Calculated properties

## B2 ruthenium monoaluminide, -1% biaxial strain parallel to (111)
DFT (PBEsol) results
mean atomic volume: 13.0 Å³ per atom
measured: unstrained RuAl (Pm-3m): volume 13.39 Å³/atom (diffraction)